formula  symmetry  case  theory  remark  result  experimental value
Sn4Au3  No. 12  -  SevenNet-l3i5 (machine-learned potential)  -  elastic constant C44 6.92 GPa; Poisson's ratio (Hill average) 0.448; longitudinal speed of sound in a polycrystal 2.685 km/s; transverse speed of sound in a polycrystal 0.827 km/s; elastic Debye temperature 96.07 K  -
NiAl3Te4Br4  No. 1  -  SevenNet-l3i5 (machine-learned potential)  doubtful: it includes the strain energy of another functional's geometry  formation energy -0.61 eV/atom  -
Mg2C3  Pnnm  Mn substituting for Mg, 1 in 16  GGA-PBEsol  -  net spin moment of the cell 5 μB; largest spin moment on one atom 3.703 μB  -
Sn2Cu4Be2PS7  No. 44  small pair separation  GGA-PBEsol  -  theoretical gap between filled and empty levels 0.000 eV  -
Cu3Pd3In2SnSb  Pm  -  PBEsol+DMFT  -  largest lasting moment of a d shell in the paramagnet 0.009 μB; largest instantaneous moment of a d shell 0.680 μB; mass enhancement of the quasiparticles 1.008  -
Zr2Hf4C3N3  No. 25  neutral Hf vacancy (V_Hf) (site 4 of 4), 24-site supercell  r2SCAN meta-GGA  -  mean outward shift of the defect site's first shell of neighbours 0.134 Å; largest shift of a host atom 0.159 Å  -
PtSSe  No. 12  two-dimensional crystal, 4L  rVV10  -  ionization energy 5.34 eV  -
MgB7  No. 12  Mg-site Lu (Lu_Mg) (2-fold site), substitution level 1/8  DFT-LDA  -  theoretical widest gap near the Fermi level 1.094 eV; theoretical gap between filled and empty levels 0.000 eV  undoped MgB7 (Imma): band gap 1.9 eV (single crystal, UV-vis spectroscopy)